Formula, Symmetry, System, Method, Remark, Result, lab value
Ag3Cu, "Pm-3m, #221", -, EAM (force field), -, atomic volume 16.0 Å³/atom, -
Al3As2CuTe2, "P-4m2, #115", -, GGA-PBEsol, -, elastic tensor component C13 50.72 GPa; elastic tensor component C33 91.55 GPa; elastic tensor component C44 39.88 GPa; Poisson's ratio νH in the Hill approximation 0.294; polycrystalline P-wave velocity 4.805 km s⁻¹; polycrystalline shear wave velocity 2.598 km s⁻¹, -
RbK3Po2, P-4m2, -, r²SCAN, -, atomic volume 50.5 Å³/atom, -
ZnSn2C3N6, C2/m, at 16 GPa, rev-vdW-DF2, -, atomic volume 11.6 Å³/atom, -
B4TaV, "P6/mmm, #191", 1/1 superlattice, GGA-PBEsol, doubtful: two programs disagree under PBEsol, phonon contribution to the basal-plane electrical resistivity at 300 K 9.506 μΩ-cm; c-axis electron-phonon resistivity at 300 K 11.88 μΩ-cm; electron-phonon coupling strength λ 0.473, -
Nb3B4, Immm, +4.5% shear strain between [010] and [001], r²SCAN, without LO-TO splitting, maximum zone-center phonon frequency (no LO-TO splitting) 751 1/cm, -
GeO4Pt, "P2/m, #10", -, GGA-PBEsol, -, lowest zone-center optical phonon frequency (negative if imaginary) 141.5 1/cm, -
CaMg3Se4, "Cm, #8", -3.6% [010] uniaxial strain, vdW-DF3-opt1, -, "E_strained − E_unstrained 4.224 meV per atom; σ (uniaxial, tension positive) -1.361 GPa", -
ErRbTe2, "R-3m, #166", cell parameters taken from KErTe2, r²SCAN, -, net magnetic moment μ 0.72 μB per atom, -
Hg2Mg2Se5Zn, "R3m, #160", -, BLYP+D3, -, harmonic average of the effective mass of holes over crystal directions 0.189 m_0, -
Pb2Fe2OS2F2, I4/mmm, at 4 GPa, HSE, doubtful, calculated band gap 1.35 eV, -
Ba2GaSn, "Amm2, #38", -, GGA-PBEsol, -, density of states N(E) averaged over approximately EF ± 0.2 eV 0.818 states/eV per atom; mean Fermi velocity ⟨vF⟩ 2.207 10⁵ m/s; GH 15.16 GPa; VRH-averaged elastic modulus E 38.35 GPa; unscreened plasma energy averaged over polarisation directions 1.829 eV; mean ρ0 × λ over crystal directions 37.49 10⁻¹⁶ Ω m², -
AlIn2N6Sc3, "P2/m, #10", -, GGA-PBEsol, doubtful, static relative permittivity 48.5, -
Br4InKRb2, "P2/m, #10", -, r²SCAN, without LO-TO splitting, maximum zone-center phonon frequency (no LO-TO splitting) 119 1/cm, -
Au3BMg, "Amm2, #38", -, TM, -, density of states N(E) averaged over approximately EF ± 0.2 eV 0.344 states/eV per atom, -
CdO, P3m1, -, HSE, -, calculated direct band gap 0.831 eV, "CdO (rocksalt, Fm-3m): smallest direct gap = 2.3 eV (optical band gap)"
Nowotny–Juza AsLiZn, -, at a pressure of 4.5 GPa, GGA-PBEsol, without LO-TO splitting, maximum zone-center phonon frequency (no LO-TO splitting) 364 1/cm, -
monoclinic HfO2, "P2_1/c, #14", +3.38% [001]/[010] shear strain, HSE, -, calculated direct band gap 5.710 eV, "unstrained HfO2 (monoclinic, P21/c): smallest direct gap = 5.61 eV (powder, 300 K, diffuse reflectance)"
AgAuCuSbSe4, P222, -, GGA-PBEsol, -, density of states N(E) averaged over approximately EF ± 0.2 eV 0.686 states/eV per atom, -
PtRhTiZn, "I-4m2, #119", cell parameters taken from TiPtNiZn, GGA-PBEsol, -, "bulk resistivity × MFP, c direction 5.426 10⁻¹⁶ Ω m²", -
CuScO2, Pna21, on the lattice of CuGaO2, r²SCAN, -, calculated band gap 1.39 eV, unstrained CuScO2 (phase not stated): optical gap = 3.3 eV
CuPt2W, "Pmmm, #47", cell parameters taken from WRh2Cu, r²SCAN, -, average nearest-neighbor distance 2.652 angstrom; Pt-site bond length averaged over the 12 nearest neighbours 2.689 angstrom, -
CdHg3Se6Zn2, "P1, #1", -, vdW-DF-C09, doubtful: it includes the strain energy of another functional's geometry, ΔE_mix vs. Imm2 Cd2ZnSe3 and Imm2 Hg2ZnSe3 0.971 meV per atom, -
Pb2SSe3Sn2, "R3m, #160", -, GGA-PBEsol, -, enthalpy of formation -0.50 eV atom⁻¹, -
Al5Mo3, "Cmmm, #65", -, MS2, -, density of states N(E) averaged over approximately EF ± 0.2 eV 0.628 states/eV per atom, -
Cd5Hg3S8, "P3m1, #156", -, r²SCAN, -, CBM effective mass 0.09 m_0, -
Na2YGaS4, I-4, -, HISS, -, calculated band gap 4.55 eV, -
CsKLi2Te4Zr, "P2, #3", cell parameters taken from CsKLi2ZrSe4, GGA-PBEsol, -, lowest zone-center optical phonon frequency (negative if imaginary) 38.17 1/cm, -
1T-S2V, -, "under uniaxial strain of +2.4% in the [11-20] direction, other dimensions fixed", r²SCAN+D3(BJ), -, average nearest-neighbor distance 2.348 angstrom; distance from vanadium to the closest atom in its first coordination shell 2.348 angstrom; longest center-to-vertex distance in the V coordination polyhedron 2.369 angstrom, -
PSc2Se, "P4/mmm, #123", -, r²SCAN, -, density of states N(E) averaged over approximately EF ± 0.2 eV 0.372 states/eV per atom; mean Fermi velocity ⟨vF⟩ 6.605 10⁵ m/s; unscreened plasma energy averaged over polarisation directions 4.860 eV; basal-plane Drude plasma energy ħω_p 4.835 eV; c-axis Drude plasma frequency 4.909 eV; mean ρ0 × λ over crystal directions 14.95 10⁻¹⁶ Ω m², -
Pd3Ga2, I4/mmm, -, vdW-DF-C09, doubtful: it includes the strain energy of another functional's geometry, enthalpy of formation -0.56 eV atom⁻¹, -
Au3Fe, "Pmmn, #59", -, PET-OMat-S (machine-learned potential), -, enthalpy of formation 0.10 eV atom⁻¹, -